orthorhombic NbZr3C2N2 in Cmmm, no. 65, at the lattice parameters of HfZr3C2N2 by optB88-vdW -> computed E_g 0.0 eV
Rb2AgIrF6 in Fm-3m by LDA (VWN) -> computed E_g 1.2 eV
Cs2KPdCl5F in Cm, on the lattice of Rb2KPdCl5F by HSE06 -> computed E_g 0.0 eV
trigonal LaYCu2O4 in P-3m1, no. 164 by BLYP -> computed E_g 2.6 eV
tetragonal Sc2RuPt in P4/mmm, no. 123, +3% equibiaxial strain in (100), other strain components zero by HSE06 -> computed E_g 0.0 eV
orthorhombic Ni3Bi in Fmmm, no. 69 by HSE06 (remark: doubtful: it relaxed to a cell whose proportions differ from the given one's by over 8%) -> computed E_g 0.0 eV
tetragonal BaYAu2 in P4/mmm, no. 123 by HSE12s+SOC -> computed E_g 0.0 eV
tetragonal ordered Ge0.25Si0.75 in P-4m2, no. 115, +1.6% uniaxial strain parallel to [100] by r2SCANh -> computed E_g 1.0 eV
tetragonal Ba3HgN2O in P4/mmm, no. 123 by r2SCAN -> computed E_g 0.4 eV
trigonal Hf4Ga2CN in P-3m1, no. 164, at the lattice parameters of Ti4Ga2CN by HSE12s -> computed E_g 0.0 eV
orthorhombic Na2HgSiS2Se2 in Fmm2, no. 42 by HSE06 -> computed E_g 1.7 eV
tetragonal Ti2N2O in I4/mmm, no. 139, at the lattice parameters of Zr2N2O by LDA -> computed E_g 0.7 eV
orthorhombic Al2NP in Pmc21, no. 26, -3% (010) biaxial strain by HSE06 -> computed E_g 1.2 eV
tetragonal Ca2IrH5 in I4mm, no. 107, at the lattice parameters of Sr2IrH5 by r2SCAN -> computed E_g 1.0 eV
tetragonal LiZn2InO4 in I-42m, no. 121 by GW (G₀W₀@HSE06) -> computed E_g 3.3 eV
SrMgTi2N4 in P4mm by GW (G₀W₀@r2SCAN) -> computed E_g 1.9 eV
orthorhombic CdMgSTe in Pmm2, no. 25, -2.25% equibiaxial strain in (100), other strain components zero by HSE06 -> computed E_g 1.9 eV
tetragonal ordered Mg0.25Zn0.75O in I4/mmm, no. 139 by HSE12 -> computed E_g 3.6 eV [measured: Mg0.25Zn0.75O (alloy, wurtzite, P63mc): band gap = 3.8 eV (film, 300 K, optical absorption)]
monoclinic Sr6S5Se in C2/m, no. 12, +0.75% (001) biaxial strain by HSE06 -> computed E_g 3.4 eV
cubic Sr2AlNbO6 (strontium aluminum niobate) in Fm-3m, no. 225, -1% (110) biaxial strain by HSE06 -> computed E_g 4.5 eV
monoclinic InGa3P2As2 in Pm, no. 6, at the lattice parameters of InGa3P2Sb2 by HSE03 -> computed E_g 0.3 eV
orthorhombic Ag2CdSiS4 in Pmn21, no. 31, -0.8% (010) biaxial strain by r2SCAN -> computed E_g 1.5 eV [measured: unstrained Ag2CdSiS4 (Pmn21): band gap = 2.56 eV (powder, diffuse reflectance)]
tetragonal Ta2Si (ditantalum silicide) in I4/mcm, no. 140, +3% (001) biaxial strain by r2SCAN+rVV10 -> computed E_g 0.0 eV [measured: unstrained Ta2Si (I4/mcm): band gap = 0 eV (metallic, no gap)]
BaSnS3 in C2/m by GLLB-SC -> computed E_g 1.9 eV